First-principles data

SnGeSeTe (No. 26) (+2% biaxial strain parallel to (100), zero out-of-plane strain) was studied in r²SCAN+rVV10, where its average distance from each atom to its closest neighbor equals 2.653 Å, its shortest Se nearest-neighbour distance equals 2.523 Å and its largest Se–ligand distance in the first coordination shell equals 2.783 Å.
CsInMo2O8 (P-3m1) was studied in PET-OMat-S (machine-learned potential), where its volume equals 21.5 A^3/atom.
Within DFT-LDA, Al<sub>2</sub>NP (No. 187) (6 GPa) is found to have a volume of 14.6 A^3/atom.
Within GGA-PBE, intermetallic CeNi<sub>4</sub>Cd (No. 216) (-0.75% strain applied along the [001] axis) is found to have a lowest zone-center optical phonon frequency (negative if imaginary) of 107.3 cm^-1.
Within DFT-LDA, Zn3S2Se (Cc) is found to have a length of lattice vector a of 6.581 Å, a b lattice parameter of 11.40 Å, a lattice parameter c of 6.578 Å, a D<sub>calc</sub> of 4.841 g/cc, an average distance from each atom to its closest neighbor of 2.305 Å and an interaxial angle β in the conventional cell of 109.4 degrees.
tin silicide (Sn<sub>3</sub>Si<sub>5</sub>) (No. 215) (2 GPa) was studied in r²SCAN, where its volume equals 24.6 A^3/atom.
Within MACE-MPA-0 (machine-learned potential), zirconium titanium oxide (ZrTi<sub>3</sub>O<sub>8</sub>) (No. 21) (+1% strain applied along the [001] axis) is found to have a volume of 12.6 A^3/atom.
SnGeBi<sub>4</sub>Te<sub>8</sub> (No. 12) (ε<sub>biax</sub> = -2.25% in the (001) plane) was studied in GGA-PBE, where its largest Te–ligand distance in the first coordination shell equals 3.389 Å.
Within rev-vdW-DF2, Cd<sub>2</sub>PI (No. 156) (ε<sub>biax</sub> = -0.8% in the (0001) plane) is found to have a calculated VBM–CBM gap of 0.00 eV.
Within r²SCAN, AlF3 (Pm-3m) (-3% biaxial strain in the (001) plane, other dimensions held) (remark: doubtful) is found to have an orientationally averaged effective hole mass (harmonic average) of 2.422 mₑ.
Within GGA-PBEsol, zirconium tantalum silicide (ZrTa<sub>3</sub>Si<sub>4</sub>) (No. 36) is found to have a volume of 15.6 A^3/atom.
Ga3YN4 (P-43m) was studied in PET-OMat-S (machine-learned potential), where its volume equals 13.3 A^3/atom.
CdZn<sub>5</sub>S<sub>3</sub>Se<sub>3</sub> (No. 8) (ε<sub>biax</sub> = -0.5% in the (001) plane) was studied in SevenNet-0 (machine-learned potential), where its volume equals 22.8 A^3/atom.
Within GGA-PBEsol, 2H-BaMnO3 (P63/mmc) (spins ferromagnetic) is found to have a volume of 13.5 A^3/atom. Experiment gives BaMnO3 (P63/mmc) a volume of 13.54 Å³/atom (diffraction).
Within GFN1-xTB (tight binding), TlTi5Se8 (C2/m) (at 1 GPa) (remark: doubtful: it relaxed to a cell whose proportions differ from the given one's by over 8%) is found to have a density of states within about 0.4 eV of the Fermi energy of 1.677 states/eV per atom.
24R-SiC (R3m) (-0.5% biaxial strain in the (0001) plane) was studied in GGA-PBEsol, where its ε<sub>⊥</sub> (normal to the (0001) plane) equals 0.107 %.